DFT results

We ran DFT (r2SCAN) on Hf3GeO8 in P1 (remark: without LO-TO splitting) and found that its highest Γ-point phonon frequency is 791 1/cm.
We ran r2SCAN+rVV10 on bismuthinite (bismuth sulphide) in Pnma, orthorhombic (remark: without LO-TO splitting) and found that its highest Γ-point phonon frequency is 305 1/cm.
We ran r2SCAN+rVV10 on AlTaO4 in C2/m (remark: without LO-TO splitting) and found that its highest Γ-point phonon frequency is 959 1/cm.
We ran r2SCAN+rVV10 on MgZr2N2I4 in C2/m, monoclinic (remark: without LO-TO splitting) and found that its highest Γ-point phonon frequency is 624 1/cm.
We ran DFT (r2SCAN) on Sc2Zr3O9 in P-1, triclinic (remark: without LO-TO splitting) and found that its highest Γ-point phonon frequency is 760 1/cm.
We ran DFT (PBEsol) on Tb2Cd3Si3O12 in Ia-3d, cubic (remark: without LO-TO splitting) and found that its highest Γ-point phonon frequency is 947 1/cm.
When NaBeH3 in Immm, orthorhombic is calculated with hybrid DFT (HSE06) (remark: without LO-TO splitting), the highest Γ-point phonon frequency is 1826 1/cm.
When BIBO (BiB3O6) in R3, rhombohedral is calculated with hybrid DFT (HSE06) (remark: without LO-TO splitting), the highest Γ-point phonon frequency is 1485 1/cm. Experimentally, BiB3O6 (C2) has a highest zone-centre phonon of 1484 cm⁻¹ (single crystal, 300 K, polarized infrared reflectivity).
We ran r2SCAN+rVV10 on cadmium phosphorus triselenide (Cd2P2Se6) in R-3, rhombohedral (remark: without LO-TO splitting) and found that its highest Γ-point phonon frequency is 461 1/cm.
When CaMgZnN2 in P-3m1 is calculated with DFT (r2SCAN) (remark: without LO-TO splitting), the highest Γ-point phonon frequency is 530 1/cm.
We ran hybrid DFT (HSE06) on dicalcium stannate (Ca2SnO4) in Pbam, orthorhombic (remark: without LO-TO splitting) and found that its highest Γ-point phonon frequency is 634 1/cm.
We ran DFT (r2SCAN) on PdGeS in P213 (remark: without LO-TO splitting) and found that its highest Γ-point phonon frequency is 336 1/cm.
When TlGeBrCl2 in Cm, monoclinic is calculated with r2SCAN+rVV10 (remark: without LO-TO splitting), the highest Γ-point phonon frequency is 225 1/cm.
When Li3AlGeO5 in C2/c, monoclinic is calculated with DFT (r2SCAN) (remark: without LO-TO splitting), the highest Γ-point phonon frequency is 749 1/cm.
We ran r2SCAN+rVV10 on ordered In0.5Ga0.5S in P-1, triclinic (remark: without LO-TO splitting) and found that its highest Γ-point phonon frequency is 340 1/cm.
We ran DFT (r2SCAN) on AlO(OH) in Pmn21 (remark: without LO-TO splitting) and found that its highest Γ-point phonon frequency is 2734 1/cm. As measured, AlO(OH) (boehmite, orthorhombic, Cmc21) has a highest zone-centre phonon of 3290 cm⁻¹ (powder, 300 K, FTIR).